| formula | space group | system | theory | remark | result | experimental value |
|---|---|---|---|---|---|---|
| Co4Fe5Ge | C2/m | (100) slab, 23.0 Å thick | DFT-PBEsol | - | vacuum work function 4.48 eV | - |
| Ti4O5 | I4/m | Ta substituting for Ti (Ta_Ti), with 6.25% tantalum | DFT-r2SCAN | - | cell parameter along the c axis 4.105 Å; average distance from the dopant site to its 6 nearest neighbors 2.122 Å; change in average atomic volume 1.094 % | - |
| CsCuCdSe2 | C2/m | neutral Cu vacancy, 30-atom cell, from the pure elements | r2SCAN+D4 | doubtful: it includes the strain energy of another functional's geometry | energy of formation 1.03 eV | - |
| CaBe2Ge2-type Pd2SrSb2 | - | (100) slab, 6.9 Å thick | PET-MAD-S 1.6 (machine-learned potential) | - | E_surf 0.75 J m-2 | - |
| AgGaTe2 | I-42d | - | HSEsol | - | computed largest energy gap near the Fermi level 1.124 eV; computed occupied-unoccupied gap 1.124 eV | band gap = 1.32 eV (chalcopyrite, 298 K, direct) |
| Ga2InLa4 | R-3m | (10-11) slab, 8.9 Å thick | DFT (LDA) | - | D(E) averaged from about 0.2 eV below to about 0.2 eV above E_F 0.815 states/eV per atom | - |
| CsRb3Au4 | R-3m | (11-20) surface, 11.5 Å film | HISS | doubtful: it includes the strain energy of another functional's geometry | E_surf 0.15 J m-2 | - |
| rock-salt gallium(II) telluride | - | - | DFT-r2SCAN | - | volume per atom 25.2 A^3/atom | GaTe (C2/m): volume = 29.94 Å³/atom (diffraction) |
| Mn3Pd7 | C2/m | - | DFT-PBEsol | not the ground state | magnetic moment per atom 1.33 μB/atom | - |
| Cu8Sn | I4/mmm | - | DFT-HSE06 | - | D(E) averaged from about 0.4 eV below to about 0.4 eV above E_F 0.227 states/eV per atom | - |
| CrCuBaTe3 | P21/m | (010) slab, 8.4 Å thick | optB88-vdW | - | largest atomic spin magnetic moment 3.445 Bohr magnetons | - |
| NaRhS2 | P-3m1 | (11-20) surface, 7.2 Å film | DFT-r2SCAN | - | average nearest-neighbor distance ⟨d_NN⟩ 2.409 Å; slab thickness between the outermost nuclei 5.472 Å; closest atom–atom distance 2.256 Å | - |
| TiSi2 | C2/c | - | HSE03 | - | D(E) averaged from about 0.4 eV below to about 0.4 eV above E_F 0.232 states/eV per atom | - |
| TaV5W6 | - | (001) film, about 13 Å thick ({110} on the underlying cubic axes), with Ti for the outermost V | DFT-HSE06 | - | D(E) averaged from about 0.2 eV below to about 0.2 eV above E_F 0.733 states/eV per atom | - |
| LaIrGe2Si | I4mm | - | DFT-HSE06 | - | D(E) averaged from about 0.4 eV below to about 0.4 eV above E_F 0.256 states/eV per atom | - |
| Ga3ZnAu4Y2 | C222 | Pd substituting for Au (Pd_Au) (site 2 of 3), 1 in every 12 substituted | DFT-PBEsol | - | energy of substitution -0.51 eV | - |